Simulation summary

Calculations on Ag1 Ga1 Ti2 (Fm-3m) (keeping the Sc<sub>2</sub>AgGa lattice) with DFT (r2SCAN) yield a nearest-neighbor distance averaged over all atoms of 2.932 Å and a ⟨d⟩ from the Ti site to its 8 NNs of 2.932 Å.
Calculations on Ni3 Sn1 (P6<sub>3</sub>/mmc) ((0001)-plane biaxial strain: +1.6%, cell clamped out of plane) with optB88-vdW yield a calculated VBM–CBM gap of 0.00 eV. In the lab, unstrained Ni3 Sn1 (P63/mmc) shows a band gap of 0 eV (metallic, no gap).
With OFR2, we obtain for trirutile ZnTa<sub>2</sub>O<sub>6</sub> (remark: doubtful: it includes the strain energy of another functional's geometry) a formation energy per atom of -2.61 eV per atom.
With PET-OMAD-S (machine-learned potential), we obtain for Ag4 La1 Mg2 (I4/mmm) a mean atomic volume of 20.3 Å³/atom.
With TASK, we obtain for Cl3 I1 Pt1 (C2/m) an effective mass of electrons of 0.65 m0.
Calculations on Cl4 Cs1 K1 Pd1 (Pmmm) ((001)-plane biaxial strain: +3%, cell clamped out of plane) with hybrid DFT (HSE06) yield a calculated direct band gap of 3.291 eV.
Calculations on Be2 Cd1 S1 Te2 (C222) with DFT (PBEsol) yield a G<sub>H</sub> of 30.67 GPa, a Hill Young's modulus E<sub>H</sub> of 79.55 GPa, a Poisson's ratio (Voigt–Reuss–Hill average) of 0.297, a longitudinal acoustic velocity (polycrystalline average) of 4.356 km s⁻¹, a transverse sound velocity v<sub>t</sub> of the polycrystalline aggregate of 2.341 km s⁻¹ and a Debye temperature derived from elastic moduli of 283.6 K.
With DFT (r2SCAN), we obtain for Al1 Fe1 Hf1 Ir1 (F-43m) (keeping the HfFeIrIn lattice) (remark: doubtful: the run may have ended in a false, metastable or unconverged electronic or spin state) a frequency of the lowest Γ-point optical mode (negative values denote imaginary frequencies) of -79.18 cm-1.
With hybrid DFT (HSE06), we obtain for L12 TiRh<sub>3</sub> (+3% [111] uniaxial strain) a frequency of the lowest Γ-point optical mode (negative values denote imaginary frequencies) of 139.8 cm-1.
With DFT (PBEsol), we obtain for Al4 Ir2 Rh1 (R-3m) a mean atomic volume of 14.7 Å³/atom.
Calculations on Mg2NiAu (Fm-3m) with hybrid DFT (HSE06) yield a mean atomic volume of 15.7 Å³/atom.
Calculations on Au1 O4 P1 (I-4) with PET-MAD-S 1.6 (machine-learned potential) (remark: without LO-TO splitting) yield a highest Γ-point phonon frequency of 1000 cm-1.
Calculations on Ni2 Ru1 Ti1 (P4/mmm) with LAK yield a D(E) averaged from about 0.2 eV below to about 0.2 eV above E<sub>F</sub> of 1.135 states/eV per atom and an average band velocity magnitude at E<sub>F</sub> of 2.376 10⁵ m/s.
Calculations on S2 Se4 Sn3 (P-3m1) ((0001)-plane biaxial strain: +1.5%) with LDA (VWN) yield a calculated VBM–CBM gap of 0.71 eV.
With hybrid DFT (HSE06), we obtain for Mg4 O3 S1 (I-42m) (at a pressure of 12 GPa) a calculated VBM–CBM gap of 5.35 eV.
With DFT (r2SCAN), we obtain for In3Al2P2Sb3 (R3m) a mean atomic volume of 29.0 Å³/atom.
With DFT (r2SCAN), we obtain for Al1 As1 Ga2 Sb2 (P3m1) a formation energy per atom of -0.29 eV per atom.
Calculations on Si2 Sr1 (P6<sub>3</sub>/mmc) with PET-OMat-S (machine-learned potential) yield a G<sub>H</sub> of 28.06 GPa, a Hill Young's modulus E<sub>H</sub> of 71.34 GPa, a ΔE relative to I41/amd of 32.29 meV/atom, a Poisson's ratio (Voigt–Reuss–Hill average) of 0.271, a longitudinal acoustic velocity (polycrystalline average) of 5.139 km s⁻¹ and a transverse sound velocity v<sub>t</sub> of the polycrystalline aggregate of 2.879 km s⁻¹.
With hybrid DFT (HSE06), we obtain for Ga1 Ir2 Pd1 (P4/mmm) (keeping the Ir<sub>2</sub>NiGa lattice) a D(E) averaged from about 0.2 eV below to about 0.2 eV above E<sub>F</sub> of 0.447 states/eV per atom and an average band velocity magnitude at E<sub>F</sub> of 4.963 10⁵ m/s.
Calculations on Cd1 Pt1 Sc1 (I4mm) with DFT (PBEsol) yield a mean atomic volume of 18.0 Å³/atom.
With hybrid DFT (HSE06), we obtain for Mo3WN4 (P-6m2) (+1.6% uniaxial strain along [11-20]) a D(E) averaged from about 0.2 eV below to about 0.2 eV above E<sub>F</sub> of 0.377 states/eV per atom, a strain energy per atom of 4.419 meV/atom and a longitudinal stress in uniaxial tension (+) or compression (−) of 8.733 GPa.
With MACE-MPA-0 (machine-learned potential), we obtain for AgNbMoAl (P4mm) a frequency of the lowest Γ-point optical mode (negative values denote imaginary frequencies) of 88.49 cm-1.
Calculations on ordered Hf<sub>0.5</sub>Zr<sub>0.5</sub>S<sub>2</sub> (P2/m) with optB88-vdW yield a calculated direct band gap of 1.115 eV.
With N12, we obtain for Nb6V (C2/m) a mean atomic volume of 17.1 Å³/atom.
Calculations on CrCuTe4 (P2/m) (+3% biaxial strain in the (100) plane, other dimensions held) with hybrid DFT (HSE06) yield a D(E) averaged from about 0.2 eV below to about 0.2 eV above E<sub>F</sub> of 0.161 states/eV per atom, a spin polarization near the Fermi level of 40.01 %, a max. atomic spin moment m<sub>s</sub> of 3.478 Bohr magnetons, a strain energy per atom of 13.10 meV/atom and an average in-plane stress (tensile positive) of 2.429 GPa.
Calculations on Ba2 Fe1 Lu1 O6 (Fm-3m) with DFT (r2SCAN) (remark: not the ground state) yield a max. atomic spin moment m<sub>s</sub> of 2.490 Bohr magnetons.
Calculations on K1 Lu1 O2 (R-3m) with hybrid DFT (HSE06) yield a calculated direct band gap of 5.377 eV.
Calculations on K1 Rb1 S1 (P4/nmm) with SevenNet-0+D3(BJ) (machine-learned potential) yield a bulk modulus B<sub>0</sub> of 19 GPa.
With AM05, we obtain for Ge2 Mo3 V3 (R32) a formation energy per atom of -0.38 eV per atom.
With DD-r2SCANH, we obtain for C2F6S (P21/m) (at 3 GPa) a calculated direct band gap of 9.689 eV.
Calculations on Co2 Ni1 Si6 (P-3m1) with mBEEF yield a formation energy per atom of -0.38 eV per atom.
With r2SCAN+D3(BJ), we obtain for Bi2 F1 O4 Tl1 (C2/m) a mean atomic volume of 14.5 Å³/atom.